We ran PBEsol on LaAgAl4Ge2 (R-3m) and found that its formation energy is -0.3 eV per atom. We ran PBEsol+D3(BJ) on Ag3ScAl2O6 (C2/m, no. 12) and found that its formation energy is -2.1 eV per atom. We ran HSE06 on Y4Ag4SeS3Te4 (Pm, no. 6) and found that its formation energy is -1.4 eV per atom. We ran PET-OMat-S+D3(BJ) (machine-learned potential) on AlInGa6Te6Se2 (Cm) and found that its formation energy is -0.4 eV per atom. When IrGaGe2 (Cmcm) is calculated with r²SCAN, the formation energy is -0.2 eV per atom. We ran LAK on Fr2As3 (Fmmm, no. 69) (remark: doubtful: it includes the strain energy of another functional's geometry) and found that its formation energy is -0.5 eV per atom. When Ba2HgSb2 (Cmc21) is calculated with GAM (remark: doubtful: it includes the strain energy of another functional's geometry), the formation energy is -0.5 eV per atom. We ran PBEsol on Fe2CoNi (R3m, no. 160) and found that its formation energy is 0.1 eV per atom. When Eu2O2S (P-3m1, no. 164) is calculated with SevenNet-0 (machine-learned potential), the formation energy is -2.5 eV per atom. When SnGe5Se3Te3 (Cm, no. 8) is calculated with r²SCAN (remark: doubtful: it includes the strain energy of another functional's geometry), the formation energy is -0.1 eV per atom. When Sc4Sb3Te (Cmmm) is calculated with HSE06 (remark: doubtful: it includes the strain energy of another functional's geometry), the formation energy is -1.2 eV per atom. In experiments on ZrTiO4 (orthorhombic alpha-PbO2 type, disordered, Pbcn), the formation enthalpy is -2015 kJ/mol (powder, 298 K, oxide-melt solution calorimetry with tabulated oxide enthalpies). When ordered Zr0.5Ti0.5O2 (Pmn2_1, no. 31) is calculated with SevenNet-0 (machine-learned potential), the formation energy is -3.1 eV per atom. We ran BLYP on CsRbNa2SeS (Imm2, no. 44) (remark: doubtful: it includes the strain energy of another functional's geometry) and found that its formation energy is -1.3 eV per atom. When Cu2Sb3 (R-3c, no. 167) is calculated with MACE-MPA-0 (machine-learned potential), the formation energy is 0.1 eV per atom. When SrRhAs (P6_3/mmc, no. 194) is calculated with PET-OMat-S (machine-learned potential), the formation energy is -0.8 eV per atom. We ran PET-OMat-S (machine-learned potential) on AgSbS3 (C2/m, no. 12) and found that its formation energy is -0.1 eV per atom. We ran r²SCAN on Y9Zn2Ga (Cmmm, no. 65) and found that its formation energy is -0.2 eV per atom. We ran PBEsol+D3(BJ) on KRbAl2As2O (P-1, no. 2) (remark: doubtful: it includes the strain energy of another functional's geometry) and found that its formation energy is -1.2 eV per atom. When PtNiCu2Al6 (Cm) is calculated with PET-OMat-S (machine-learned potential), the formation energy is -0.5 eV per atom. When CrAlSe3 (Cmc21) is calculated with SevenNet-l3i5 (machine-learned potential) (remark: doubtful: it includes the strain energy of another functional's geometry), the formation energy is -0.7 eV per atom. We ran MACE-MPA-0 (machine-learned potential) on Zn8S3O2SeTe2 (Pmm2) and found that its formation energy is -0.8 eV per atom. When NbMo2SSe5 (Cm, no. 8) is calculated with r²SCAN+D3(BJ), the formation energy is -0.9 eV per atom. We ran r²SCAN on CoNi2B (P1, no. 1) (remark: doubtful: the cells may differ in a second way, such as a distortion that only some of them made, so their differences needn't come from the stated change) and found that its formation energy is -0.2 eV per atom. When PtNi2Te3SeS2 (P1, no. 1) is calculated with MACE-MPA-0 (machine-learned potential) (remark: doubtful: it includes the strain energy of another functional's geometry), the formation energy is -0.2 eV per atom. We ran mBEEF on Au4AgSn (C2/m, no. 12) (remark: doubtful: it includes the strain energy of another functional's geometry) and found that its formation energy is -0.1 eV per atom. We ran PBEsol on ZrNb3N4 (P-6m2, no. 187) and found that its formation energy is -1.4 eV per atom. We ran r²SCAN on Zn4Se5O3 (P-43m) and found that its formation energy is 0.1 eV per atom. We ran LDA on vacancy-ordered double perovskite Rb2SnBr6 (Fm-3m) and found that its formation energy is -1.5 eV per atom. We ran PET-OMat-S (machine-learned potential) on K4NiPdTe4 (C2/m) and found that its formation energy is -0.8 eV per atom. When Ca4Nb4Sn3Ge (Amm2) is calculated with PET-MAD-S 1.6 (machine-learned potential), the formation energy is -0.4 eV per atom. When Fr2NbBr6 (Fm-3m, no. 225) is calculated with optB86b-vdW (remark: doubtful: it includes the strain energy of another functional's geometry), the formation energy is -1.6 eV per atom. When Sb2S2Te (R-3m, no. 166) is calculated with rev-vdW-DF2, the formation energy is -0.2 eV per atom.